Computed values

We ran WC on a (110)-oriented surface of B2 HgLi (9.2 Å slab) and found that its density of states within about 0.2 eV of the Fermi energy is 0.375 states/eV per atom.
We ran PBE+D3(BJ) on rhombohedral tungsten(IV) sulfide and found that its CBM effective mass is 0.53 m_0.
We ran r2SCAN meta-GGA on a (001)-oriented surface of bismuth disulfide [C2/m, #12] (22.0 Å slab) and found that its theoretical band-gap energy is 1.47 eV. Experimentally, BiS2 (monoclinic high-pressure phase, C2/m) has a band gap of 1.1 eV (powder, UV-Vis-NIR spectroscopy).
When Sb substituting for Sn (next to 2 Ge and 2 Si) in Si5GeSn4 [Cm] (12.5% Sb) is calculated with vdW-DF-C09, the theoretical energy gap between occupied and unoccupied states is 0.000 eV.
When a Sn substitutional on Ti (next to 1 C and 5 N) in C2Hf3N4Ti3 [Cm, #8] (site fraction 1/9) is calculated with r2SCAN meta-GGA, the density of states within about 0.4 eV of the Fermi energy is 0.289 states/eV per atom.
When a neutral Si-on-Ge antisite in GeSi7 [Cm, #8] (simulation box of 32 atoms) is calculated with r2SCAN meta-GGA, the average displacement of first-nearest-neighbor atoms away from the defect site is -0.030 Å and the maximum displacement of a host atom from its unrelaxed position is 0.038 Å.
We ran DFT-LDA on a neutral Al vacancy in CdInAlO4 [R3m] (28-atom cell) and found that its theoretical maximum gap around the Fermi energy is 0.806 eV and its theoretical energy gap between occupied and unoccupied states is 0.000 eV.
When a neutral Cd-site vacancy (site 2 of 3) in Be3Cd3S5Se [P3m1, #156] (simulation box of 36 atoms) is calculated with WC (remark: doubtful: the moment doesn't fit the electron count, so bands are partly filled on this k-mesh), the total spin moment m_s of the cell is 0.823 Bohr magnetons and the maximum local spin moment is 0.163 Bohr magnetons.